{"formula": "VTaMoRu", "sg": "P4mm", "xc": "SevenNet-l3i5 (machine-learned potential)", "formation energy per atom [eV/atom]": -0.35}
{"formula": "HfZrTiSe₆", "sg": "P312, No. 149", "case": "at 2 gigapascals", "xc": "rVV10", "calculated band-gap energy [eV]": 0.00}
{"formula": "InPbTe", "sg": "R-3m", "xc": "HSE06", "D(E) averaged from about 0.2 eV below to about 0.2 eV above EF [states/eV per atom]": 0.135}
{"formula": "Sn3S2Se4", "sg": "Cm", "xc": "r2SCAN+D3(BJ)", "remark": "without LO-TO splitting", "highest phonon wavenumber at q = 0 (without LO–TO splitting) [cm^-1]": 308}
{"formula": "Rb₃KI₄", "sg": "Cmmm, No. 65", "xc": "PBEsol", "lowest optical-branch frequency at the BZ center (negative for an imaginary mode) [cm^-1]": 24.28, "relative permittivity εr (electronic contribution, averaged over directions)": 2.888, "mean long-wavelength refractive index": 1.700}
{"formula": "Ca2MoO5", "sg": "C2", "xc": "HSE06", "d_min(Ca–first shell) [Å]": 2.267, "longest center-to-vertex distance in the Ca coordination polyhedron [Å]": 2.632}
{"formula": "Mg₂La₃Ga", "sg": "Cmmm, No. 65", "xc": "PET-OMat-S (machine-learned potential)", "formation energy per atom [eV/atom]": -0.27}
{"formula": "γ-CuI", "observed": "bulk modulus 36.6 GPa (powder, high-pressure neutron diffraction)", "xc": "PBEsol", "bulk modulus B [GPa]": 51}